Simulation summary

Calculations on CoOsAl2 (Fm-3m) with r²SCAN yield a bulk modulus of 195 GPa.

Calculations on Sr8La4Cu3O6N6 (Immm, no. 71) with r²SCAN yield a bulk modulus of 97 GPa.

Calculations on La2Th (I4/mmm, no. 139) with r2SCAN+rVV10 yield a bulk modulus of 34 GPa.

With r2SCAN+rVV10, we obtain for ordered BeSn0.5Si0.5As2 (C2, no. 5) a bulk modulus of 77 GPa.

With r2SCAN+U+rVV10, we obtain for MnP4O11 (Cmme, no. 67) a bulk modulus of 36 GPa.

With r²SCAN, we obtain for Ba2Pt3O8 (R-3m, no. 166) a bulk modulus of 118 GPa.

With r²SCAN, we obtain for ordered Hf0.5Ti0.5O2 (P2/c, no. 13) a bulk modulus of 166 GPa. In experiments on Hf0.5Ti0.5O2 (columbite-type (alpha-PbO2), disordered cations, Pbcn), the bulk modulus is 147 GPa (ceramic, 300 K, high-pressure x-ray diffraction).

Calculations on Sc2ZrTaOs4 (P4/mmm, no. 123) with r²SCAN yield a bulk modulus of 224 GPa.